formula	space group	case	theory	remark	result	experiment
TiTe3	P4/mmm	-2% biaxial strain in the (110) plane	HSE06 hybrid DFT	-	magnetic moment 0.49 μB per atom	-
Ni3In	Pm-3m	+4.5% shear strain between [001] and [110]	optB86b-vdW	-	calculated energy gap 0.00 eV	unstrained Ni3In (P63/mmc): band gap 0 eV (a metal, no gap)
UPt	Cmcm	+3.6% biaxial strain in the (001) plane	WC	doubtful: a label or description may not fit the structure that was computed	maximum local spin moment 0.996 μ_B	-
MgO4V2	Cmcm	moments aligned ferromagnetically	HSE12s	-	maximum local spin moment 1.643 μ_B	MgO4V2 (tetragonally distorted spinel, I-4m2): ordered moment 0.47 μB (for V, neutron diffraction)